## S$_{3}$Se$_{2}$Zn$_{5}$ (space group R-3m)
HSE06 results
average volume per atom: 17.4 Å^3/atom

## Sr$_{4}$Y$_{3}$Sc$_{5}$O$_{16}$ (strontium yttrium scandium oxide) (space group Pm)
HSE06 results
average volume per atom: 13.2 Å^3/atom

## Sr$_{2}$Cu$_{2}$Al intermetallic (space group Immm)
HSE06 results
elastic Debye temperature θ$_{D}$: 230.4 K

## RbCl2 (space group I4/mmm)
r2SCAN+D3(BJ)-ATM+SOC results
average volume per atom: 34.0 Å^3/atom

## V$_{4}$FeW$_{3}$ intermetallic (space group Im-3m)
PBEsol results
bulk modulus: 261 GPa

## In$_{3}$GaAlSb$_{5}$ (indium gallium aluminum antimonide) (space group R3m), +4.5% shear strain between [0001] and [1-100]
PBEsol results
remark: without LO-TO splitting
highest phonon wavenumber at q = 0 (without LO–TO splitting): 308 cm^-1

## Sr$_{3}$BiBr$_{3}$ (strontium bismuth bromide) (space group Pm-3m)
SG4 results
average volume per atom: 37.7 Å^3/atom

## elpasolite AgCl$_{6}$Cs$_{2}$In
WC results
calculated E$_{gap}$: 0.88 eV

## At$_{5}$I$_{3}$Pb$_{4}$ (space group Cm)
r2SCAN+rVV10 results
average bond length from At to its 3 closest atoms: 3.308 Å
average bond length from I to its 3 closest atoms: 3.245 Å

## rhombohedral ZnIn2S4 (space group R3m), +1.5% biaxial strain in the (0001) plane
LDA results
remark: without LO-TO splitting
highest phonon wavenumber at q = 0 (without LO–TO splitting): 360 cm^-1

## Y$_{2}$S$_{3}$ (yttrium sulfide) (space group P-3m1)
evGW@r2SCAN results
calculated E$_{gap}$: 3.28 eV
lab value: Y2S3 (monoclinic, P21/m): band gap = 2.58 eV

## V$_{6}$Nb intermetallic (space group R-3)
BEEF-vdW results
DOS within ~0.2 eV of E$_{F}$: 1.697 states/eV per atom

## Sc2AgC (space group R-3m)
WC results
remark: doubtful: it includes the strain energy of another functional's geometry
heat of formation: -0.44 eV per atom

## CdSSeZn (space group P6$_{3}$mc)
GLLB-SC results
calculated E$_{gap}$: 2.23 eV
lab value: Cd0.5Zn0.5S0.5Se0.5 (wurtzite, P63mc): band gap = 2.43 eV (film, 300 K, optical transmission)

## TaCu2In (space group Fm-3m)
r²SCAN results
average volume per atom: 15.3 Å^3/atom

## CsLiSe (cesium lithium selenide) (space group P-6m2)
PBEsol results
average electron effective mass: 0.29 mₑ